Calculated properties

r2SCAN+rVV10 predicts that CsAgO (space group I4/mmm) has a magnetic moment per atom of 0.00 Bohr magnetons per atom.
r2SCAN+rVV10 predicts that Sn$_{3}$AgSbTe$_{5}$ (space group No. 160) has a density ρ of 6.71 g/cm³ and an E$_{coh}$ of 3.09 eV per atom.
DFT (PBE) gives antifluorite Li$_{2}$S (space group No. 225) an incompressibility of 41 GPa. Experimentally, it has a bulk modulus of 41 GPa.
DFT (r2SCAN) predicts that CrMn5AlGe (space group R3m) has a magnetic moment per atom of 0.93 Bohr magnetons per atom.
DFT (PBE) gives Eu$_{3}$Li$_{3}$SbAs$_{2}$ (space group No. 189) a magnetic moment per atom of 2.33 Bohr magnetons per atom.
DFT (r2SCAN) predicts that PbF3 (space group P42/mcm) has a mean atomic volume of 15.9 Å³/atom.
DFT (r2SCAN) predicts that YMn2GeSi (space group I4mm) has a density ρ of 5.72 g/cm³, a signed distance to the hull of all other phases (positive above) of 3 meV per atom, an E$_{coh}$ of 4.43 eV per atom and a DOS at E$_{F}$ of 0.69 per eV per atom.
DFT (PBE) predicts that SnRb$_{2}$O$_{3}$ (space group No. 36) has a density ρ of 4.66 g/cm³, a signed distance to the hull of all other phases (positive above) of -41 meV per atom and an E$_{coh}$ of 3.91 eV per atom.